r2SCAN predicts that Ir1 Mn3 N1 (space group Pm-3m) (remark: doubtful) has a calculated E_gap of 0.00 eV.

PBEsol gives Si3 Sn5 (space group P-43m) a ρ of 4.904 g/cm³, an avg. NN distance rNN of 2.635 Å, a unit-cell parameter a of 6.122 Å and an average Sn-site bond length (4 nearest neighbors) of 2.673 Å.

PBE predicts that BYNO (space group Fm-3m) ((110) plane strained biaxially by +1.5%) has a lowest zone-center optical phonon frequency (negative if imaginary) of -88.59 cm-1, a mean electronic dielectric constant ε∞ of 4.798 and a direction-averaged n(0) of 2.191.

GFN1-xTB (tight binding) gives Ge5C3 (space group P-43m) (-1% uniaxial strain along [001]) (remark: without LO-TO splitting) a top zone-centre optical mode of 514 cm-1.

r2SCAN+D4 gives t-tellurium (+2.25% shear deformation between [1-100] and [11-20]) an energy difference ΔE with respect to the unstrained lattice of 0.598 meV/atom and a shear stress τ of 0.247 GPa.

MACE-MPA-0 (machine-learned potential) predicts that B2 N1 P1 (space group P-4m2) (remark: doubtful: it relaxed to a cell whose proportions differ from the given one's by over 8%) has a C44 of 134.0 GPa.

PBE gives Li1 Nb1 S2 (space group P-6m2) ((0001) plane strained biaxially by -0.5%) an atomic volume of 16.3 Å³ per atom. Measurements on unstrained Li1 Nb1 S2 (P63/mmc) find a volume of 15.49 Å³/atom (diffraction).

HSE06 gives As1 Nb6 P5 (space group C2) (ε_[100] = +3%, uniaxial) a calculated E_gap of 0.00 eV.

WC predicts that B1 In2 N3 (space group P3m1) (remark: doubtful: the gap is so narrow that the bands may be inverted) has a mh* (harmonic average over directions) of 0.173 m_0.

PET-OMAD-S+D3(BJ) (machine-learned potential) gives Al1 N4 Sc1 Y2 (space group Cm) a lowest zone-center optical phonon frequency (negative if imaginary) of 159.4 cm-1.

PET-MAD-S 1.6 (machine-learned potential) gives C1 Hf1 N1 Ti1 (space group P4/mmm) ((001) plane strained biaxially by +1%) an energy difference ΔE with respect to the unstrained lattice of 4.032 meV/atom and a mean in-plane stress σ∥ (positive = tensile) of 5.719 GPa.

PBE gives Ba3 Hf1 O9 Ti2 (space group P4mm) (remark: without LO-TO splitting) a top zone-centre optical mode of 714 cm-1.

AM05 predicts that a sheet of WTe2 (on the lattice of SnTe2) has a calculated E_gap of 0.00 eV.

PBE gives a freestanding sheet of Re1 S4 Ti1 an E_form of -0.88 eV atom⁻¹.

GFN1-xTB (tight binding) predicts that C4 Si3 Sn1 (space group P-43m) (ε_[111] = -1%, uniaxial) has a lowest zone-center optical phonon frequency (negative if imaginary) of 189.2 cm-1.

PBEsol gives Ge1 Si1 (space group Pmma) an atomic volume of 21.4 Å³ per atom.